First-principles data

Crystal & Space group & System & Method & Remark & Result & measured \\
\hline
SnGa4Se7 & Pc & neutral Se-site vacancy (V_{Se}) (site 6 of 7), 24-atom cell, chemical potentials of the pure elements & GGA-PBEsol & - & defect formation enthalpy ΔHf 2.13 eV & - \\
L12 ZrIr3 & Pm-3m & - & BLYP & - & average DOS within approximately ±0.2 eV of the Fermi level 0.718 states/eV per atom; mean Fermi speed 5.126 10⁵ m/s & - \\
LaNiSi (110) & I41md & film thickness 7.4 Å & GGA-PBE & - & WF 3.40 eV & - \\
Pb2Sn2S3Se3 & C2/m & sheet, thickness of 2 layers & PBE+D3(BJ) & - & WF 5.59 eV & - \\
magnesium fluoride & P3121 & O atom occupying a F lattice site (O_{F}), 16.7% O doping & RPBE & - & net spin magnetization integrated over the cell 1 μB; maximum site-projected spin moment 0.524 μB & - \\
TaMoC2 & P-6m2 & - & r²SCAN & - & lattice parameter along the a axis 2.972 Å; lattice parameter c 5.693 Å & - \\
Fe2CoNiB2 (110) & Fmm2 & film thickness 5.3 Å & PET-OMat-S (machine-learned potential) & - & surface energy γ 2.51 J m⁻² & - \\
ordered AlAs0.5Sb0.5 (11-20) & P3m1 & film thickness 4.2 Å & GGA-PBE & - & ionisation energy 5.43 eV & - \\
rutile titanium dioxide (110) & P42/mnm & film thickness 9.7 Å & r²SCAN & - & average nearest-neighbour interatomic distance 1.884 Å; z_max − z_min of the slab's atomic positions 8.920 Å; minimum nearest-neighbour distance 1.827 Å & - \\
hafnium silicon selenide & Pmmn & -1% biaxial strain in the (100) plane & GGA-PBEsol & - & lattice parameter along the a axis 3.548 Å; length of lattice vector b 3.610 Å; lattice parameter c 8.110 Å & - \\
NbSSe & P3m1 & In atom occupying a Nb lattice site (In_{Nb}) (site 1 of 4), 25% In doping & PBE+D3(BJ) & doubtful: the average over energy may be far from the value at the Fermi level itself, and can even change the other way & average DOS within approximately ±0.4 eV of the Fermi level 0.670 states/eV per atom & - \\
cobalt & - & (0001) film, around 10 angstroms thick, outermost cobalt swapped out for aluminum & GGA-PBE & - & net magnetization 0.86 μ_B/atom & - \\
rocksalt titanium carbide (001) & - & film thickness 8.6 Å & GGA-PBEsol & - & average nearest-neighbour interatomic distance 2.109 Å; z_max − z_min of the slab's atomic positions 6.538 Å; minimum nearest-neighbour distance 2.074 Å & - \\
β-silicon nitride (0001) & - & film thickness 7.3 Å & DFT-LDA & doubtful: it includes the strain energy of another functional's geometry & surface energy γ 3.23 J m⁻² & Si3N4 (phase not stated): mean surface energy 1.8 J/m² (clean powder surface) \\
TiSi2O6 & C222 & Ta atom occupying a Ti lattice site (Ta_{Ti}), substitution level 1/4 & PBE+U & - & net spin magnetization integrated over the cell 1 μB; maximum site-projected spin moment 0.803 μB & - \\
Rb2SnO2 & P212121 & - & GGA-PBE & - & lattice parameter along the a axis 5.896 Å; length of lattice vector b 7.647 Å; lattice parameter c 11.48 Å & a = 5.761, b = 7.493, c = 11.167 Å (diffraction, on the paper's own axes) \\
MoSi3C4 & P3m1 & - & PET-OMAD-S (machine-learned potential) & - & min. optical phonon freq. at Γ (imag. as negative) 102.2 cm^-1 & - \\
Hf3S4Se2 & Cm & sheet, thickness of 2 layers & PBE+D3(BJ) & - & energy of cleavage 0.41 J m⁻² & - \\
ordered Sn0.25Si0.75 & P3m1 & - & GFN1-xTB (tight binding) & - & shear modulus (VRH average) 30.27 GPa; E_VRH 79.89 GPa; single-crystal elastic constant C11 115.0 GPa; single-crystal elastic constant C12 48.74 GPa; single-crystal elastic constant C13 47.11 GPa; single-crystal elastic constant C33 152.6 GPa & - \\
InAlO3 & P63/mmc & neutral In interstitial, 30-atom cell, from the pure elements & DFT-LDA & doubtful: it includes the strain energy of another functional's geometry & defect formation enthalpy ΔHf 6.03 eV & - \\
NiCu2Al & F-43m & (110) surface, 8.1 Å film & r²SCAN & - & surface energy γ 1.76 J m⁻² & - \\
Sc2AlInN4 & Cm & - & GGA-PBEsol & - & mean atomic volume 10.8 Å3/atom & - \\
moissanite-6H (silicon carbide) & - & - & GFN1-xTB (tight binding) & - & theoretical largest energy gap near the Fermi level 2.269 eV; theoretical highest occupied to lowest unoccupied eigenvalue gap 2.269 eV & band gap 2.9 eV (6H, 298 K) \\
ordered Sc0.8Al0.2N & C2/m & - & DFT-LDA & - & theoretical highest occupied to lowest unoccupied eigenvalue gap 0.147 eV & - \\
ordered Ga0.5Al0.5As & P3m1 & - & HSE06@PBE & - & theoretical E_gap 1.49 eV & - \\
wurtzite zinc oxide (10-10) & P63mc & film thickness 5.6 Å & GGA-PBE & - & ionisation energy 5.80 eV & ionisation energy 7.82 eV ((10-10) face) \\
ordered Sn1.5Ge1.5N4 & R-3m & neutral antisite Ge on the Sn sublattice (Ge_{Sn}), periodic cell with 28 atoms & revPBE & - & theoretical largest energy gap near the Fermi level 0.557 eV; theoretical highest occupied to lowest unoccupied eigenvalue gap 0.557 eV & - \\
Sn3S2Se4 & R3 & sheet, number of layers: 1 & HSE06@PBE & doubtful & ionisation energy 6.68 eV & - \\
InSn (010) & C2/m & film thickness 8.5 Å & GGA-PBE & doubtful: it includes the strain energy of another functional's geometry & surface energy γ 0.35 J m⁻² & - \\
BaGa2As2 & P21/c & - & PET-MAD-S 1.6+D3(BJ) (machine-learned potential) & - & mean atomic volume 25.3 Å3/atom & volume 25.62 Å³/atom (200 K, diffraction) \\
ordered ZnS0.8Se0.2 & Imm2 & - & GGA-PBEsol & - & E_f -0.79 eV/atom & - \\
SbVC2 & R3m & sheet, thickness of 2 layers & DFT-LDA & - & theoretical E_gap 0.25 eV & - \\